Simulation summary

When rutile CrO$_{2}$ [P4$_{2}$/mnm] (-0.8% biaxial strain in the (110) plane) is calculated with DFT (PBEsol), the magnetic moment is 0.67 μB/atom. Experiment gives unstrained CrO2 (tetragonal, P42/mnm) a saturation moment per atom of 0.667 μB (low temperature).
When Ba$_{2}$InReO$_{6}$ (barium indium rhenium oxide) [Fm$\bar{3}$m] is calculated with DFT (PBE), the magnetic moment is 0.20 μB/atom.
We ran LDA (VWN) on VNb$_{2}$CN$_{2}$ [P$\bar{3}$m1] and found that its magnetic moment is 0.00 μB/atom.
We ran DFT (PBEsol) on FeAu7 [I4/mmm] and found that its magnetic moment is 0.00 μB/atom.
When cubic perovskite TlMnF$_{3}$ (+1.5% uniaxial strain along [001]) is calculated with TPSS, the magnetic moment is 0.00 μB/atom.
When CoCuAl intermetallic [P3m1] is calculated with DFT (PBE), the magnetic moment is 0.37 μB/atom.
When Fe3CoPd4Ni4 [Pmm2] (+1.6% biaxial strain in the (001) plane) is calculated with r2SCAN meta-GGA, the magnetic moment is 1.33 μB/atom.
When LiMnS2 [R-3m] (-1.5% biaxial strain in the (10-10) plane) is calculated with DFT (PBE) (remark: not the ground state), the magnetic moment is 1.00 μB/atom.
We ran DFT (PBEsol) on BaSrFeBiO$_{6}$ [F$\bar{4}$3m] (at 8 GPa) (remark: not the ground state) and found that its magnetic moment is 0.29 μB/atom.
When NiAuIn [P63/mmc] (on the lattice of NiCoIn) is calculated with DFT (PBEsol), the magnetic moment is 0.00 μB/atom.
We ran PBE+U on MgGd$_{2}$Al$_{3}$ intermetallic [P6$_{3}$/mmc] and found that its magnetic moment is 2.56 μB/atom.
When CsMnAuF6 [Imma] is calculated with PBE+U, the magnetic moment is 0.41 μB/atom.
When Fe$_{7}$NiB$_{4}$ (iron nickel boride) [Amm2] is calculated with DFT (PBE), the magnetic moment is 1.11 μB/atom.
We ran r²SCAN+rVV10 on FeP (iron phosphide) [Pnma] (on the lattice of FeAs) and found that its magnetic moment is 0.00 μB/atom.
When EuFe2As2 [I4/mmm] is calculated with DFT (PBE), the magnetic moment is 1.37 μB/atom. Experiment gives EuFe2As2 (Fmmm) a saturation moment per atom of 1.4 μB (in a saturating field, along c, 2 K, SQUID magnetometry).
We ran DFT (PBEsol) on MnFe4Pt5 [P2/m] (remark: not the ground state) and found that its magnetic moment is 1.67 μB/atom.
When Ni$_{2}$ZnP$_{2}$O$_{8}$ [Fddd] is calculated with r2SCAN meta-GGA, the magnetic moment is 0.00 μB/atom.
When V$_{3}$Mn$_{3}$Sn$_{2}$ intermetallic [Amm2] (-1.6% biaxial strain in the (001) plane) is calculated with DFT-LDA (remark: doubtful), the magnetic moment is 0.38 μB/atom.
When V$_{4}$GaS$_{8}$ (vanadium gallium sulfide) [F$\bar{4}$3m] (+1.2% uniaxial strain along [001]) is calculated with DFT (PBE), the magnetic moment is 0.38 μB/atom. When unstrained V4GaS8 (F-43m) is measured, the saturation moment per atom is 0.062 μB.
When TaV2MoO6 [R3] is calculated with DFT (PBE), the magnetic moment is 0.31 μB/atom.
When Co$_{3}$Pd intermetallic [Imm2] (spins ferromagnetic) is calculated with DFT (PBEsol), the magnetic moment is 1.41 μB/atom.
When Fe$_{5}$Ga$_{3}$Al$_{2}$ intermetallic [C2/m] is calculated with DFT (PBE), the magnetic moment is 0.87 μB/atom.
When Ni$_{20}$B$_{6}$Sn$_{3}$ [Fm$\bar{3}$m] (+1.5% uniaxial strain along [111]) is calculated with DFT (PBEsol) (remark: doubtful), the magnetic moment is 0.03 μB/atom.
We ran revPBE on IrCo$_{2}$Ni intermetallic [Pmm2] and found that its magnetic moment is 1.17 μB/atom.